monoclinic SnGeSe$_{4}$ in No. 10 (-1.5% biaxial strain in the (100) plane) was studied in PBE+D3(BJ), where its average in-plane stress (tensile positive) equals -1.825 GPa.
In the lab, Mg0.25Zn0.75O (alloy, wurtzite, P63mc) shows a band gap of 3.8 eV (film, 300 K, optical absorption). Within HSE06@PBE, MgZn3O4 in P3m1 (-1.2% biaxial strain in the (0001) plane) is found to have a calculated bandgap energy of 2.99 eV.
orthorhombic Na$_{12}$In$_{2}$CuAgO$_{8}$ in No. 38 was studied in r²SCAN, where its calculated bandgap energy equals 0.00 eV.
Within PBEsol, antiperovskite Ca3PbO in Pm-3m is found to have a G$_{Hill}$ of 47.85 GPa, a polycrystalline Young's modulus (Hill) of 112.2 GPa, a C$_{11}$ of 112.4 GPa, a C$_{12}$ of 29.52 GPa, a C$_{44}$ of 52.69 GPa and a Voigt-Reuss-Hill Poisson ratio ν$_{VRH}$ of 0.173.
Within MACE-MPA-0 (machine-learned potential), trigonal Fe$_{5}$Pt in No. 164 is found to have an E$_{f}$ of 0.08 eV atom⁻¹.
Within PBEsol, orthorhombic IrAgCuIn in No. 47 is found to have a volume per atom of 15.3 Å^3/atom.
In the lab, Si0.5Ge0.5 (alloy, amorphous) shows an optical gap of 1.45 eV (film, hydrogenated a-Si,Ge:H, about 50 at.% Ge, glow discharge, Tauc plot). Within PBE0@PBE, zinc blende SiGe is found to have a calculated bandgap energy of 1.69 eV.
Within PET-OMat-S (machine-learned potential), hexagonal CaGa$_{2}$ in No. 194 (remark: without LO-TO splitting) is found to have a highest Γ-point phonon frequency of 224 cm-1.
Within r2SCAN+rVV10, orthorhombic MnFeNi$_{6}$ in No. 65 (-1.5% biaxial strain in the (001) plane) is found to have an electronic density of states near the Fermi level (within about 0.4 eV) of 0.491 states/eV per atom, a degree of spin polarisation around E$_{F}$ of -36.96 % and a largest on-site spin moment of 3.467 Bohr magnetons.
Within PW91, trigonal In$_{2}$AlN$_{2}$As in No. 156 is found to have an electronic density of states near the Fermi level (within about 0.2 eV) of 0.251 states/eV per atom.
tetragonal Ba$_{2}$ZrHfO$_{6}$ in No. 123 was studied in PBE, where its E$_{f}$ equals -3.34 eV atom⁻¹.
LiBeAs in P63/mmc (on the lattice of LiBeSb) was studied in PBE, where its static dielectric constant ε$_{0}$ equals 42.8.